DFT results

DFT (PBE) gives PdNiGeSi (Pm) a density of states within about 0.2 eV of the Fermi level of 0.286 states/eV per atom.

r2SCAN meta-GGA gives ZnPb2SeTe2 (P3m1, no. 156) a formation energy of -0.45 eV/atom.

PET-OMat-S (machine-learned potential) gives a sheet of Sn3GeS8 (+1% uniaxial strain along a shortest lattice vector) an energy relative to the unstrained cell of 0.743 meV/atom and a uniaxial stress, positive in tension of 0.616 N/m.

DFT (PBEsol) gives SnGeO4 (P2/c, no. 13) (-1.2% biaxial strain in the (100) plane) a theoretical smallest direct gap of 1.705 eV.

r2SCAN+D3(BJ)-ATM predicts that fluorite ThO2 (+2% biaxial strain in the (001) plane) has a lowest optical phonon at the zone centre (negative if imaginary) of 248.3 cm⁻¹, a mean electronic relative permittivity of 4.504, a long-wavelength refractive index (mean over directions) of 2.122 and a birefringence (extraordinary less ordinary index) of -0.033. In the lab, unstrained ThO2 (Fm-3m) shows an electronic permittivity of 4.7 (295 K, infrared ellipsometry) and a refractive index of 2.105 (at 589.3 nm, quoted from Ellis and Lindstrom).

r2SCAN+D3(BJ) gives Mo3WS4Te4 (Pm, no. 6) (+1.5% biaxial strain in the (001) plane) a longest distance from W to its first shell of neighbours of 2.859 Å and a strain normal to the (001) plane of -1.663 %.

PW91 predicts that a two-dimensional structure of SnSe (tin selenide) (remark: doubtful) has an electron effective mass of 0.13 m_e.

r2SCAN meta-GGA gives SnHfSi2O8 (P2, no. 3) (+2% biaxial strain in the (010) plane) an electron effective mass of 0.47 m_e.

LDA+SOC gives PtTe2 (platinum telluride) (P-3m1, no. 164) (+1% uniaxial strain along [0001]) a density of states within about 0.2 eV of the Fermi level of 0.465 states/eV per atom and a mean Fermi velocity of 5.310 10⁵ m/s.

PET-OMat-S (machine-learned potential) predicts that Sb2RuFeO6 (C2/m) (at 20 GPa) has a volume of 11.1 Å³/atom.

DFT (PBE) gives ZrNbN2 (zirconium niobium nitride) (P4/mmm, no. 123) a density of states within about 0.2 eV of the Fermi level of 0.457 states/eV per atom and a mean Fermi velocity of 8.227 10⁵ m/s.

DFT (PBEsol) gives calcite CaCO3 (at 6 GPa) (remark: without LO-TO splitting) a highest zone-center phonon of 1466 cm-1. In the lab, CaCO3 (calcite, R-3c) shows a highest zone-centre phonon of 1440 cm⁻¹ (powder, film, micro-Raman).

DFT (PBE) gives ZrZn4Sb2As2 (P4/mmm, no. 123) (+3% biaxial strain in the (001) plane, other dimensions held) a theoretical band gap of 0.00 eV.

EAM (force field) predicts that hcp Cu (+1% biaxial strain in the (0001) plane) (remark: without LO-TO splitting) has a highest zone-center phonon of 264 cm-1.

DFT (PBE) predicts that α-LiSiNO has an electron effective mass of 0.50 m_e.

DFT (PBEsol) predicts that GeSi2O6 (C222) (-2.25% uniaxial strain along [001]) has a volume of 14.6 Å³/atom.

rSCAN predicts that NbMoN2 (P-3m1) has a density of states within about 0.2 eV of the Fermi level of 0.394 states/eV per atom and a mean Fermi velocity of 6.129 10⁵ m/s.

rigid-ion Morse (force field) predicts that CoCaCr4O8 (cobalt calcium chromium oxide) (F-43m, no. 216) (remark: not the ground state) has a shear modulus (Hill average) of 45.65 GPa, a Young's modulus (Hill average) of 125.8 GPa, an elastic constant C11 of 209.6 GPa, an elastic constant C12 of 151.7 GPa, an elastic constant C44 of 61.96 GPa and a Poisson's ratio (Hill average) of 0.377.

vdW-DF-C09 predicts that Al2Pt (P4/mmm) has a density of states within about 0.2 eV of the Fermi level of 0.415 states/eV per atom and a mean Fermi velocity of 8.121 10⁵ m/s.

r2SCAN meta-GGA predicts that intermetallic Ni2Cu3 (C2/m, no. 12) has a shortest distance from Cu to its first shell of neighbours of 2.481 Å and a longest distance from Cu to its first shell of neighbours of 2.516 Å.

PBE+D3(BJ) predicts that epsilon-InSe (P-6m2) has a theoretical smallest direct gap of 0.277 eV. Experimentally, InSe (P-6m2) has a band gap of 1.31 eV (4 K, near-band-edge photoluminescence peak).

HSE06 hybrid DFT gives cubic TiSrO3 (+0.8% biaxial strain in the (001) plane) a theoretical band gap of 3.19 eV. Experimentally, unstrained TiSrO3 (cubic perovskite, Pm-3m) has a band gap of 3.2 eV.

DFT (PBE) gives GaScB2N4 (P-42m, no. 111) (+1.6% uniaxial strain along [110], other dimensions held) a hole mass (harmonic mean over directions) of 1.276 m_e.

PET-MAD-S 1.6 (machine-learned potential) gives TiW2VSi4 (titanium tungsten vanadium silicide) (Pmm2, no. 25) (remark: doubtful: it relaxed to a cell whose proportions differ from the given one's by over 8%) a bulk modulus of 164 GPa.

DFT (PBE) gives InGa2Al3Sb6 (P31m) (remark: without LO-TO splitting) a highest zone-center phonon of 301 cm-1.

DFT (PBE) predicts that Sr2ZrRuO6 (P4/mmm) (started as P4mm) has a formation energy of -2.48 eV/atom.

PBE+U gives Na2MgNiF7 (sodium magnesium nickel fluoride) (Imma, no. 74) a formation energy of -2.88 eV/atom.

HSE06 hybrid DFT gives a two-dimensional structure of AuCl (gold chloride) a theoretical band gap of 3.45 eV.

DFT (PBEsol) predicts that InAgO (Cmme) has a formation energy of -0.33 eV/atom.

optB88-vdW gives Cd3STe2 (Cm, no. 8) (at 1 GPa) a volume of 32.0 Å³/atom.

rev-vdW-DF2 predicts that Cd2SSe (Amm2) has a density of 6.038 g/cm³, a mean distance to the nearest neighbour of 2.683 Å, a lattice constant a of 3.891 Å, a lattice constant b of 3.819 Å, a lattice constant c of 12.43 Å and a mean distance from the Cd site to its 5 nearest neighbours of 2.743 Å.

SevenNet-l3i5 (machine-learned potential) predicts that intermetallic NbW (I41/amd, no. 141) has a volume of 17.1 Å³/atom.